Computed values

[vdW-DF] cubic perovskite O3SrZr: calculated E_g = 3.4 eV
[HSE06] tetragonal Al5As3P2 (I-4m2): calculated E_g = 2.1 eV
[PBE] trigonal Al2AsSb (P3m1), (11-20) slab, film 4.2 angstroms in thickness: calculated E_g = 1.7 eV
[HSEsol] tetragonal S2Si (I-42d), (110) slab, film 9.7 angstroms in thickness: calculated E_g = 3.4 eV
[HSE06] O4SnZr, isolated sheet: calculated E_g = 4.3 eV
[HSE06@PBE] tetragonal AsNa3S4 (P-42_1c), (001) slab, film 7.2 angstroms in thickness: calculated E_g = 3.3 eV
[PBE0@PBE] orthorhombic HfS4Sn (Imma), (110) slab, film 7.8 angstroms in thickness: calculated E_g = 2.5 eV
[HSE06@PBE] Cl6PbZn, isolated sheet: calculated E_g = 3.0 eV
[PBE] tetragonal HfO3Sr, (100) slab, film 11.6 angstroms in thickness (remark: doubtful): calculated E_g = 3.8 eV [measured: bulk HfO3Sr (cubic perovskite, Pm-3m): band gap = 6.1 eV]
[optB88-vdW] Pt3Hg (Pm-3m), (111) surface, 4.6 Å film: calculated E_g = 0.0 eV
[r2SCAN+rVV10] tetragonal Ni2S2Tl (I4/mmm), (101) slab, film 10.7 angstroms in thickness: calculated E_g = 0.0 eV [measured: bulk Ni2S2Tl (I4/mmm): band gap = 0 eV (a metal, no gap)]
[PBE+D3] cubic AuCuInLi (F-43m): calculated E_g = 0.0 eV
[HSE06@PBE] trigonal GaIn3SSe2Te (P31m): calculated E_g = 1.0 eV
[PBEsol] rhombohedral GaMgO4Sc (R3m), (11-20) slab, film 6.6 angstroms in thickness: calculated E_g = 3.2 eV
[PBEsol] trigonal C4PdPtRb4 (P-3m1), (11-20) slab, film 10.7 angstroms in thickness: calculated E_g = 1.0 eV
[PBE+rVV10L] trigonal NbSeTe (P-3m1), isolated sheet, 3L: calculated E_g = 0.0 eV
[PBE] orthorhombic O8RuTaZr2 (Imm2): calculated E_g = 0.0 eV
[PBE] trigonal AlBN2 (P3m1): calculated E_g = 4.2 eV
[r2SCAN] hexagonal N2WZr (P-6m2), (11-20) slab, film 3.7 angstroms in thickness: calculated E_g = 0.0 eV
[HSE06@PBE] Nb2O5 (P21/m): calculated E_g = 4.6 eV [measured: Nb2O5 (amorphous): band gap = 3.4 eV]
[HSE06@PBE] rhombohedral Ag2NbO6Ta (R3): calculated E_g = 3.7 eV
[LDA+U] CdCl2-type Cl2Ni (R-3m), isolated sheet, 3L: calculated E_g = 2.7 eV [measured: bulk Cl2Ni (R-3m): band gap = 4.7 eV (single crystal, 100 K, photoconductivity)]
[PBE] monoclinic Al4Pt3 (C2/m): calculated E_g = 0.0 eV
[r2SCAN] Si2TaTi, (100) slab, approximately 10 Å thick, indexed in the unit cell of the ordered structure: calculated E_g = 0.0 eV
[r2SCAN] orthorhombic MoTi (Cmmm), (100) slab, film 9.4 angstroms in thickness: calculated E_g = 0.0 eV
[PBEsol] marcasite-type NiSb2, (010) slab, film 12.7 angstroms in thickness: calculated E_g = 0.0 eV
[PBEsol] Mg3Zn2CdTe6 (P31m), (10-10) surface, 20.1 Å film: calculated E_g = 1.7 eV
[LDA] 4H-CSi, (10-10) slab, hydrogen-terminated film, 10.7 Å thick: calculated E_g = 2.5 eV [measured: bulk CSi (4H, P63mc): band gap = 3.2 eV (scanning tunnelling spectroscopy)]
[HSE06@PBE] trigonal MgO2Zn (P3m1): calculated E_g = 3.5 eV [measured: Mg0.5Zn0.5O (alloy): band gap = 4.5 eV (film)]
[PBEsol0] tetragonal HfO8Zr3 (P-4m2): calculated E_g = 6.4 eV
[PBE] TiO2-II (Pbcn): calculated E_g = 2.6 eV [measured: TiO2 (Pbcn): band gap = 3.18 eV (powder, nanostructure, valence-loss EELS and UV-VIS diffuse reflectance)]
[optB88-vdW] 3R-CNb2S2, isolated sheet, 1 layer thick: calculated E_g = 0.0 eV [measured: bulk CNb2S2 (MXene): band gap = 0 eV (a metal, no gap)]